Calculated properties

SrMg2As2O8 [R-3]; DFT-r2SCAN; shear modulus of elasticity: 48 GPa; Young's modulus E: 118 GPa
AlCdCuTe3 [I-42d]; r²SCAN+rVV10; shear modulus of elasticity: 21 GPa; Young's modulus E: 55 GPa
Li6Cd3In [P21/m]; DFT-r2SCAN; shear modulus of elasticity: 20 GPa; Young's modulus E: 48 GPa
Mn4GaAl5 [C2/m]; DFT-r2SCAN; shear modulus of elasticity: 68 GPa; Young's modulus E: 163 GPa
Cd3BeS4 [Pmn21]; DFT-r2SCAN; shear modulus of elasticity: 24 GPa; Young's modulus E: 65 GPa
Ni3MgB4O10 [P1]; r²SCAN+U; shear modulus of elasticity: 63 GPa; Young's modulus E: 166 GPa
Pd2BaSbAs [I4/mmm]; DFT-r2SCAN; shear modulus of elasticity: 37 GPa; Young's modulus E: 97 GPa
TaCoCa2O6 [P2_1/c]; r²SCAN+U; shear modulus of elasticity: 110 GPa; Young's modulus E: 279 GPa
Al4Ta11 [P2/m]; DFT-r2SCAN; shear modulus of elasticity: 94 GPa; Young's modulus E: 241 GPa
Ga2Au4Na [P2_1/c]; DFT-r2SCAN; shear modulus of elasticity: 25 GPa; Young's modulus E: 69 GPa
V2MnBaO8 [C2/c]; r²SCAN+U; shear modulus of elasticity: 33 GPa; Young's modulus E: 84 GPa
Mg5In2 [Ibam]; DFT-r2SCAN; shear modulus of elasticity: 21 GPa; Young's modulus E: 55 GPa
GaCoMnV [F-43m]; DFT-r2SCAN; shear modulus of elasticity: 88 GPa; Young's modulus E: 199 GPa
In3MgSc4 [Pmma]; DFT-r2SCAN; shear modulus of elasticity: 39 GPa; Young's modulus E: 99 GPa
YFe5B2 [Immm]; DFT-r2SCAN; shear modulus of elasticity: 102 GPa; Young's modulus E: 256 GPa
Zr2Si (dizirconium silicide) [I4/mcm]; DFT-r2SCAN; shear modulus of elasticity: 95 GPa; Young's modulus E: 230 GPa
β-barium hydroxide; r²SCAN+rVV10; shear modulus of elasticity: 23 GPa; Young's modulus E: 60 GPa
Ga2CaLi3 [Cmcm]; DFT-PBEsol; shear modulus of elasticity: 21 GPa; Young's modulus E: 52 GPa
Al2DyGe2 [P-3m1]; DFT-r2SCAN; shear modulus of elasticity: 40 GPa; Young's modulus E: 104 GPa
La2PtCu3 [Imm2]; DFT-PBEsol; shear modulus of elasticity: 17 GPa; Young's modulus E: 48 GPa
WTeS [P-3m1]; r²SCAN+D4; shear modulus of elasticity: 34 GPa; Young's modulus E: 83 GPa
Mn4Sb2O9 [P-3c1]; DFT-r2SCAN; shear modulus of elasticity: 56 GPa; Young's modulus E: 150 GPa
MoCr5 [Cmmm]; DFT-r2SCAN; shear modulus of elasticity: 117 GPa; Young's modulus E: 268 GPa
CuAl2O4 (copper aluminate) [I4_1/amd]; r²SCAN+U; shear modulus of elasticity: 94 GPa; Young's modulus E: 245 GPa
Li2TiO3 [C2/m]; DFT-r2SCAN; shear modulus of elasticity: 80 GPa; Young's modulus E: 196 GPa
CaSc2O4 (calcium scandate) [Cmcm]; DFT-r2SCAN; shear modulus of elasticity: 90 GPa; Young's modulus E: 228 GPa
CdPdSm [P-62m]; DFT-r2SCAN; shear modulus of elasticity: 26 GPa; Young's modulus E: 70 GPa
Sc4CoNi2 [R-3m]; DFT-r2SCAN; shear modulus of elasticity: 43 GPa; Young's modulus E: 111 GPa
V2O3F3 [P1]; r²SCAN+U; shear modulus of elasticity: 43 GPa; Young's modulus E: 86 GPa
C40 vanadium disilicide [P6_422]; r²SCAN+rVV10; shear modulus of elasticity: 165 GPa; Young's modulus E: 384 GPa; vs experiment: shear modulus 142 GPa, Young's modulus 342.6 GPa (single crystal, Hill average of measured single-crystal elastic constants)
HgAg2SiS4 [Pna2_1]; DFT-r2SCAN; shear modulus of elasticity: 15 GPa; Young's modulus E: 43 GPa
MgSr2H6 [P-3]; r²SCAN+rVV10; shear modulus of elasticity: 34 GPa; Young's modulus E: 79 GPa